{"formula": "perovskite CaSnO3", "lab value": "band gap = 4.6 eV (powder, diffuse reflectance)", "xc": "r²SCAN", "calculated E_gap [eV]": 3.25}
{"formula": "Ir2Te3Se3", "sg": "Pmn21", "xc": "r²SCAN+rVV10", "calculated E_gap [eV]": 0.34}
{"formula": "BiTiRuO6", "sg": "P312, No. 149", "xc": "HSE06", "calculated E_gap [eV]": 1.46}
{"formula": "Sc23TaTe12S24", "sg": "Pmm2, No. 25", "xc": "HSEsol", "calculated E_gap [eV]": 0.51}